Computed values

compound	symmetry	system	functional	result	experiment
NiPtCo2P2	P-62m	-	SevenNet-l3i5 (machine-learned potential)	atomic volume 12.1 A^3/atom	-
wurtzite ZnS	P63mc	+0.5% uniaxial strain along [0001]	PBE	a-axis length 3.842 angstrom; lattice constant c 6.339 angstrom; ρ_calc 3.994 g/cc; average nearest-neighbor distance 2.359 angstrom; min. Zn–1NN distance 2.359 angstrom; longest Zn bond length in the first coordination shell 2.368 angstrom	unstrained ZnS (P63mc): a = 3.823 Å (298 K, powder X-ray diffraction); unstrained ZnS (wurtzite 2H, P63mc): density 4.09 g/cm³ (X-ray density)